DFT results

Q: What does PBE+D3(BJ) give for SnCl4 (P2/c, monoclinic) (under biaxial strain of +2.4% in the (001) plane, other dimensions fixed)?
A: The electron effective mass is 0.83 electron masses.

Q: What does MACE-MPA-0+D3(BJ) (machine-learned potential) give for Lu3NbO7 (Cmmm)?
A: The bulk modulus is 173 GPa.

Q: What does DFT-LDA give for CdCu3S4 (P3m1)?
A: The lowest optical phonon at the zone centre (negative if imaginary) is 33.57 cm⁻¹.

Task: estimate the DFT (PBE) result for Hg3Sn2Se2Te3 (I4mm, tetragonal) (under an applied pressure of 2 GPa).
Answer: lattice constant a 4.245 Å, lattice constant c 30.59 Å, density 8.313 g/cm³, mean distance to the nearest neighbour 2.925 Å and mean distance from the Hg site to its 6 nearest neighbours 3.019 Å

Q: What does DFT (PBE) give for NiAg3 (Pm-3m, cubic)?
A: The bulk modulus is 110 GPa.

Q: What does r2SCAN+SOC give for AlSb (F-43m) (+3% biaxial strain in the (111) plane)?
A: The hole mass (harmonic mean over directions) is 0.167 m_e, the energy relative to the unstrained cell is 19.30 meV/atom and the mean in-plane stress, positive in tension is 3.351 GPa.
In the lab, unstrained AlSb (F-43m) shows a hole mass of 0.4 m_e.

Q: What does DFT (PBEsol) give for RhCuAl4 (P4/mmm)?
A: The volume is 16.4 Å³ per atom.

Task: estimate the GLLB-SC result for CsAg3O2 (P-3m1).
Answer: hole mass (harmonic mean over directions) 0.984 m_e

Task: estimate the DFT (PBE) result for Hf3NbFe8 (P3m1, trigonal) (NM calculation) (remark: doubtful).
Answer: lattice constant c 7.957 Å

Q: What does PET-OMat-S (machine-learned potential) give for CsSrCl3 (P1, triclinic) (applied [100]–[010] shear of +2.25%) (remark: doubtful)?
A: The energy relative to the unstrained cell is 0.353 meV/atom and the shear stress is 0.137 GPa.

Task: estimate the DFT (PBEsol) result for CsPbI3 (P4/mbm) (-1.5% biaxial strain in the (001) plane).
Answer: volume 45.9 Å³ per atom
When unstrained CsPbI3 (Pnma) is measured, the volume is 44.51 Å³/atom (295 K, diffraction).

Q: What does DFT (PBE) give for Si2GeP4 (P21/m)?
A: The density is 2.660 g/cm³, the mean distance to the nearest neighbour is 2.272 Å, the lattice constant a is 9.786 Å, the lattice constant b is 3.727 Å, the lattice constant c is 9.931 Å and the β of the conventional cell is 119.4 °.

Q: What does r2SCAN meta-GGA give for WFe (Cmmm, orthorhombic) (-1.2% equibiaxial strain in (001))?
A: The density of states within about 0.4 eV of the Fermi level is 0.642 states/eV per atom and the largest spin moment on one atom is 2.391 μB.

Q: What does DFT (PBE) give for lime (CaO)?
A: The shear modulus (Hill average) is 74.18 GPa, the Young's modulus (Hill average) is 180.3 GPa, the elastic constant C11 is 203.0 GPa, the elastic constant C12 is 56.98 GPa and the elastic constant C44 is 74.97 GPa.
Experiment gives it a shear modulus of 80.59 GPa (lime, 298 K), a Young's modulus of 181 GPa (polycrystal, 273 K), a C11 of 224 GPa (cubic), a C12 of 59 GPa (NaCl type, single crystal, 298 K, adiabatic) and a C44 of 80.03 GPa (single crystal, 300 K, resonant ultrasound spectroscopy).

Task: estimate the DFT (PBEsol) result for Si8CGe7 (C2, monoclinic) (+0.75% equibiaxial strain in (001)).
Answer: volume 19.8 Å³ per atom

Q: What does PET-OMat-S (machine-learned potential) give for AgCo2 (P-3m1, trigonal)?
A: The shear modulus (Hill average) is 56.69 GPa, the Young's modulus (Hill average) is 150.0 GPa, the elastic constant C11 is 258.6 GPa, the elastic constant C12 is 117.3 GPa, the elastic constant C13 is 75.08 GPa and the elastic constant C33 is 231.6 GPa.

Q: What does PBE+D3 give for MgZnO2 (P3m1) (+1.5% uniaxial strain along [0001])?
A: The hole mass (harmonic mean over directions) is 1.030 m_e.

Task: estimate the DFT (PBEsol) result for GeSiO4 (P63, hexagonal) (under an applied pressure of 12 GPa).
Answer: calculated smallest direct gap 4.683 eV

Q: What does DFT (PBEsol) give for Rh2VSn (Fm-3m, cubic)?
A: The volume is 15.2 Å³ per atom.
Experiment gives it a volume of 14.84 Å³/atom (diffraction).

Task: estimate the rigid-ion Morse (force field) result for cubic SrTiO3 (Pm-3m, cubic) (-2% equibiaxial strain in (001)).
Answer: energy relative to the unstrained cell 8.267 meV/atom and mean in-plane stress, positive in tension -5.672 GPa

Q: What does DFT (PBEsol) give for LaY3O6 (Cm) (-0.8% uniaxial strain along [001])?
A: The electron effective mass is 1.00 electron masses.

Task: estimate the DFT (PBEsol) result for Sn5Si3 (P3m1, trigonal).
Answer: density 4.902 g/cm³, mean distance to the nearest neighbour 2.600 Å, lattice constant a 4.301 Å, lattice constant c 14.33 Å and mean distance from the Sn site to its 4 nearest neighbours 2.710 Å

Task: estimate the DFT (PBEsol) result for TaCo3 (R-3m, rhombohedral) (under an applied pressure of 15 GPa).
Answer: volume 11.0 Å³ per atom
Experimentally, TaCo3 (R-3m) at ambient pressure has a volume of 12.21 Å³/atom (diffraction).

Q: What does DFT-LDA give for ScSbO4 (Cmmm, orthorhombic) (applied [001]–[010] shear of +1.8%)?
A: The calculated smallest direct gap is 1.315 eV.

Task: estimate the DFT (PBE) result for Zn2SiO4 (I4/mmm, tetragonal).
Answer: density 5.532 g/cm³, mean distance to the nearest neighbour 1.822 Å, lattice constant a 3.524 Å, lattice constant c 10.77 Å and mean distance from the Zn site to its 9 nearest neighbours 2.398 Å
As measured, Zn2SiO4 (willemite, R-3) has a density of 4 g/cm³.

Q: What does r2SCAN meta-GGA give for TlTi5S8 (C2/m, monoclinic) (-2.4% equibiaxial strain in (001))?
A: The density of states within about 0.4 eV of the Fermi level is 0.561 states/eV per atom, the energy relative to the unstrained cell is 9.774 meV/atom and the mean in-plane stress, positive in tension is -3.494 GPa.

Task: estimate the DFT (PBE) result for Ni4GeSi3 (Pm, monoclinic) (under uniaxial strain of +1% in the [100] direction).
Answer: lattice constant a 5.302 Å, lattice constant b 3.355 Å, lattice constant c 5.691 Å, density 6.424 g/cm³, mean distance to the nearest neighbour 2.308 Å and shortest distance from Ge to its first shell of neighbours 2.359 Å

Task: estimate the r2SCAN meta-GGA result for GaAl3Sb2As2 (Pm).
Answer: lowest optical phonon at the zone centre (negative if imaginary) 55.86 cm⁻¹

Q: What does DFT (PBEsol) give for Sn2ZrTiO6 (Pmm2, orthorhombic)?
A: The formation energy is -2.45 eV per atom.

Task: estimate the PW91 result for L1₁-ordered PtCu.
Answer: mean Fermi velocity 7.593 10⁵ m/s and energy relative to the Cmmm structure -58.82 meV/atom

Task: estimate the PET-OMat-S (machine-learned potential) result for Sc4IrPtGa2 (R-3m, rhombohedral).
Answer: bulk modulus 111 GPa

Q: What does r2SCAN meta-GGA give for a freestanding sheet of GaS?
A: The calculated smallest direct gap is 3.163 eV.